First-principles data

Compound; Space group; System; Method; Result; experimental value
PbCaF₄; I4₁/amd, tetragonal; -; r2SCAN+rVV10; E_form -3.42 eV per atom; -
Al₃CaB; I4mm, tetragonal; -; r²SCAN; "density 2.66 g cm⁻³; energy relative to the most stable decomposition products 135 meV/atom; DOS at the Fermi level 0.17 per eV per atom"; -
Mg2Rh5GaB2; P4/mbm; -; r²SCAN; net spin moment 0.00 μB per atom; -
monoclinic Li2ZrO3; C2/c; -; HSE06; theoretical minimum vertical gap between the valence and conduction bands 5.52 eV; smallest direct gap = 5.5 eV (powder, UV-vis diffuse reflectance)
Mn₂Li₇O₆F₃; C2/m, monoclinic; -; derived from harmonic phonons (r2SCAN+U, with PBEsol+U's Born charges); harmonic volumetric heat capacity at 298 K (r2SCAN+U) 3.78 MJ/(m³·K); -
FeNb₂C; P6₃/mmc, hexagonal; -; r²SCAN; theoretical bandgap 0.00 eV; -
Cs2NaSbSe4; I-42m; -; a learned potential, harmonic, on a structure that the potential relaxed and DFT didn't; "MLIP-predicted lowest ω_opt(Γ) (< 0 if imaginary) 38 cm-1; MLIP highest zone-center phonon frequency without the non-analytical correction 260 cm-1; lowest cell-doubling zone-boundary phonon frequency (MLIP, imaginary modes shown as negative) 7 cm-1; frequency of the most unstable phonon mode with a machine-learned interatomic potential (negative, or 0 if all modes are stable) 0 cm-1; maximum phonon frequency (machine-learning potential) 269 cm-1; average phonon frequency from a machine-learning interatomic potential 113 cm-1"; -
Zn₅Ba; P6/mmm, hexagonal; -; r2SCAN, from the optical spectrum; Drude plasma frequency 5.43 eV; -
In₂Na₄K; Pmmn, orthorhombic; -; r2SCAN+rVV10; theoretical bandgap 0.00 eV; -
Nb4CrGe3; I4/mcm; -; r²SCAN; atomic volume 16.1 Å^3/atom; -
Sc₂SeSI₂; Pmm2, orthorhombic; -; vdW-DF-cx; atomic volume 29.4 Å^3/atom; -
GaAg₂Se₂Br; I-4m2, tetragonal; element: Ag; a learned potential, harmonic, on a structure that the potential relaxed and DFT didn't; "MLIP-predicted lowest ω_opt(Γ) (< 0 if imaginary) 19 cm-1; MLIP highest zone-center phonon frequency without the non-analytical correction 286 cm-1; lowest cell-doubling zone-boundary phonon frequency (MLIP, imaginary modes shown as negative) -6 cm-1; maximum phonon frequency (machine-learning potential) 295 cm-1"; -
Al₂RuLi; P4/mmm, tetragonal; -; r²SCAN; atomic volume 13.9 Å^3/atom; -
AlCaSiH; P-3m1, trigonal; -; r2SCAN+D3; theoretical bandgap 0.41 eV; -
MgKBO₃; P2₁3, cubic; -; r²SCAN; "high-frequency dielectric constant 2.37; lowest optic-mode frequency ω_opt,min 102 cm-1; wavenumber of the highest vibrational mode at the Brillouin zone center with TO–LO splitting 1393 cm-1; 1/ε∞ − 1/ε_0 0.251"; -
Zr₂CSe MAX phase; -; -; r²SCAN; ρ(300 K) for 8 nm × 8 nm wire from r2SCAN 44.2 uOhm cm; -
UBaO₂Br₆; P-1, triclinic; -; r²SCAN; "density 4.44 g cm⁻³; energy relative to the most stable decomposition products 9 meV/atom; crystal binding energy relative to isolated atoms 4.06 eV per atom"; -
Zn₂TeI₂; I-4m2, tetragonal; -; HSE06; theoretical bandgap 2.94 eV; -
Nb₂AlLaO₈; P-3m1, trigonal; -; HSE06; theoretical bandgap 5.86 eV; -
Ir₂Y₅; C2/c, monoclinic; -; r²SCAN; net spin moment 0.00 μB per atom; -
Rh2HfAl; Fm-3m; -; r²SCAN; "density 11.12 g cm⁻³; energy relative to the most stable decomposition products 20 meV/atom; crystal binding energy relative to isolated atoms 6.28 eV per atom; DOS at the Fermi level 0.71 per eV per atom"; -
WNiPt; Imm2; -; r²SCAN; net spin moment 0.00 μB per atom; -
SnZr₅Sb₃; P6₃/mcm, hexagonal; -; r²SCAN; E_form -0.76 eV per atom; -
SnMgRb₂O₄; P2/m, monoclinic; carriers: electrons; a thermal average over PBEsol's bands (fitted to HSE06's); electron conductivity effective mass (HSE06) 0.338 m_0; -
ordered Hf₀.₅Ti₀.₅B₂; P6/mmm, hexagonal; -; r²SCAN; bulk resistivity at room temperature 6.0 uOhm cm; -
B₂SO₆; Fdd2, orthorhombic; -; r2SCAN+rVV10; atomic volume 9.8 Å^3/atom; -
rocksalt indium monoselenide; Fm-3m, cubic; -; PBEsol with the coupling to phonons; Sommerfeld constant γ 4.69 mJ/(mol K²); -
Ti2O3(OH)2·2H2O; C2/m; -; r2SCAN+rVV10; "density 2.71 g cm⁻³; energy relative to the most stable decomposition products 41 meV/atom; crystal binding energy relative to isolated atoms 4.87 eV per atom"; -
LiScPdSn; F-43m; -; r2SCAN+rVV10; atomic volume 16.9 Å^3/atom; -
BiMgLi₂; Fm-3m, cubic; -; r2SCAN+rVV10; E_form -0.35 eV per atom; -
CaZnPb; P63mc; -; PBEsol; "λ⟨ω²⟩ 28 meV²; Allen–Dynes logarithmic average frequency 10.3 meV"; -
InIrRb₂H₆; Fm-3m, cubic; -; HSE06; theoretical minimum vertical gap between the valence and conduction bands 1.86 eV; -